At the hybrid DFT (HSE06) level, BaSrPb (Pnma) shows an E_f of -0.69 eV/atom. According to DFT (r2SCAN), chromium dinitride (P63/mmc) has a calculated band gap of 0.75 eV. At the DFT (r2SCAN) level, AgNiF4 (P21/c) shows a density of 5.64 g/cc, a signed distance to the hull of all other phases (positive above) of 0 meV/atom, an E_coh of 3.63 eV/atom and a density of states at the Fermi level of 0.19 per eV per atom. At the r2SCAN+U level, Fe2AuF3 (C2) shows an E_f of -1.45 eV/atom. At the DFT-PBEsol level, TaNbN (Pmn21) shows a net magnetic moment μ of 0.00 μB per atom. According to hybrid DFT (HSE06), caustic potash (P4/nmm) has a calculated band gap of 5.68 eV. At the DFT (LDA) level, Li2CaSiO4 (I-42m) (compare: mixture) shows a V_LDA of 9.72 Å^3/atom and a formation energy in the local density approximation of -3.016 eV/atom. As measured, it has a volume of 10.33 Å³/atom (diffraction). According to TASK, Li2P2S6 (Pnnm) has a calculated energy difference ΔE_g between the smallest direct and fundamental band gaps in TASK of 0.15 eV.